{"compound": "CrB-type HfPt", "method": "r²SCAN", "ΔHf [eV atom⁻¹]": -1.22, "measured": "formation enthalpy -226 kJ/mol (experimental value quoted from Gachon et al.)"}
{"compound": "monoclinic CaWN3 (calcium tungsten nitride)", "space_group": "#12", "method": "DD-RSH-CAM with spin-orbit coupling", "calculated band gap [eV]": 1.65}
{"compound": "LaZn11", "space_group": "I41/amd", "system": "(210) surface", "method": "the study of adsorption in HSE06 (starting from r2SCAN's structures)", "OH adsorption energy (HSE06) [eV]": -0.90, "Cl adsorption energy (HSE06) [eV]": -1.71, "HSE06 adsorption energy difference E_ads(Cl) − E_ads(OH) [eV]": -0.815}
{"compound": "monoclinic intermetallic FeCo6", "space_group": "#12", "system": "(010) face", "method": "r²SCAN", "F adsorption energy (r2SCAN) [eV]": -0.886}
{"compound": "monoclinic Ca2RuSi2 (calcium ruthenium silicide)", "space_group": "#12", "method": "r²SCAN", "density [g/cm^3]": 3.80, "energy relative to the most stable decomposition products [meV atom⁻¹]": 56, "atomisation energy per atom [eV atom⁻¹]": 4.58, "DOS at the Fermi level [per eV per atom]": 0.46}
{"compound": "trigonal Cu2MnTe2 (copper manganese telluride)", "space_group": "#164", "method": "r²SCAN", "density [g/cm^3]": 6.82, "energy relative to the most stable decomposition products [meV atom⁻¹]": 109, "atomisation energy per atom [eV atom⁻¹]": 3.29}
{"compound": "elpasolite Cs2NaSbCl6", "method": "r2SCAN+rVV10", "atomic volume [Å3/atom]": 30.4}
{"compound": "ilmenite-type zinc tin trioxide", "system": "(11-20) face", "method": "r2SCAN+rVV10", "semi-local DFT ionization potential (IP) [eV]": 8.07, "χ (semilocal DFT) [eV]": 5.89}
{"compound": "antifluorite dimagnesium germanide", "system": "(111) face", "method": "the study of adsorption in HSE06 (starting from r2SCAN+rVV10's structures)", "O adsorption energy (HSE06) [eV]": 0.14}
{"compound": "In3AsSe3", "space_group": "Cm", "system": "neutral Se vacancy, Se-rich", "method": "r2SCAN+rVV10", "ΔEf [eV]": 1.22}
{"compound": "rhombohedral La7Y24AlO48 (lanthanum yttrium aluminum oxide)", "space_group": "#148", "method": "HSE", "calculated band gap [eV]": 5.25}
{"compound": "hexagonal YGaGe (yttrium gallium germanide)", "space_group": "#194", "system": "(11-20) face", "method": "r²SCAN", "work function φ [eV]": 4.05}
{"compound": "tetragonal silver gallium disulfide", "system": "(110) face", "method": "r²SCAN", "non-dissociative CH4 adsorption energy with the r2SCAN functional [eV]": -0.10}
{"compound": "orthorhombic intermetallic Sc6MgRu5", "space_group": "#71", "method": "r²SCAN", "K0 [GPa]": 128}
{"compound": "Co3Al2Si", "space_group": "P-3m1", "method": "r²SCAN", "largest site-resolved magnetic moment [Bohr magnetons]": 0.66, "volume magnetization μ0M [T]": 0.26, "magnitude of the spin polarisation of the Fermi-level density of states [%]": 55, "E(lowest non-FM order) − E(FM) [meV per magnetic atom]": 8}
{"compound": "monoclinic ZnCo16Ge7O32", "space_group": "#8", "method": "HSE", "density [g/cm^3]": 5.82, "energy relative to the most stable decomposition products [meV atom⁻¹]": 33}
{"compound": "tetragonal Sr8Bi5I (strontium bismuth iodide)", "space_group": "#82", "system": "Vac_Sr⁰", "method": "r²SCAN", "net moment change per monovacancy (ΔM_vac) [Bohr magnetons]": 0.78}
{"compound": "hexagonal intermetallic Ni3InGa2", "space_group": "#191", "system": "(20-21) face, non-spin-polarized", "method": "r²SCAN", "γ_surf [J/m^2]": 1.56}
{"compound": "Li2Mg3", "space_group": "R-3m", "method": "r²SCAN", "atomic volume [Å3/atom]": 21.3}
{"compound": "Mn3Co4Ga", "space_group": "Im-3m", "system": "(310) surface", "method": "r²SCAN", "γ_surf [J/m^2]": 2.14}
{"compound": "monoclinic In31CrTe16S32", "space_group": "#8", "method": "HSE", "calculated band gap [eV]": 1.70}
{"compound": "monoclinic dibismuth tetroxide (BiO2)", "space_group": "#15", "system": "non-spin-polarized", "method": "r²SCAN", "ΔHf [eV atom⁻¹]": -1.09}
{"compound": "Cu7Au3", "space_group": "C2/m", "system": "(510) surface", "method": "r²SCAN", "γ_surf [J/m^2]": 1.26}
{"compound": "trigonal SrAlSnH (strontium aluminum tin hydride)", "space_group": "#156", "system": "(0001) face", "method": "r2SCAN+rVV10", "remark": "may be polar", "γ_surf [J/m^2]": 0.96}